PtNi<sub>2</sub> in #139
functional: SevenNet-l3i5 (machine-learned potential)
V/N: 12.7 Å³ per atom

Zr<sub>4</sub>GeSb<sub>7</sub> in #6, -0.8% isotropic strain within the (001) plane
functional: GGA-PBEsol
V/N: 22.5 Å³ per atom

MgHgZn<sub>2</sub>S<sub>4</sub> in #156, +2.4% isotropic strain within the (0001) plane
functional: GGA-PBE
V/N: 23.2 Å³ per atom

2H-copper(I) gallium oxide
functional: GGA-PBEsol
V/N: 11.1 Å³ per atom
experimental value: CuGaO2 (R-3m): volume = 11.32 Å³/atom (diffraction)

KCrP<sub>2</sub>O<sub>7</sub> in #5
functional: GGA-PBE
V/N: 15.7 Å³ per atom

B3P2As in P3m1
functional: LDA
V/N: 11.9 Å³ per atom

PdTe2 in P-3m1, +1% uniaxial strain along [1-100]
functional: r²SCAN
V/N: 25.2 Å³ per atom
experimental value: unstrained PdTe2 (P-3m1): volume = 23.90 Å³/atom (113 K, diffraction)

NaLiS2 in P63/mmc, -1.5% biaxial strain in the (0001) plane
functional: WC
V/N: 19.0 Å³ per atom

ZnSnPSb in #25
functional: GGA-PBE
V/N: 27.6 Å³ per atom

Cs<sub>2</sub>AgInI<sub>6</sub> in #225
functional: PET-OMAD-S (machine-learned potential)
V/N: 40.1 Å³ per atom

Ta<sub>2</sub>TiVC<sub>4</sub> in #12, +2.4% axial strain in the [010] direction
functional: GGA-PBE
V/N: 10.5 Å³ per atom

Zn<sub>5</sub>SSe<sub>2</sub>Te<sub>2</sub> in #160, +1.2% axial strain in the [11-20] direction
functional: GGA-PBE
V/N: 25.4 Å³ per atom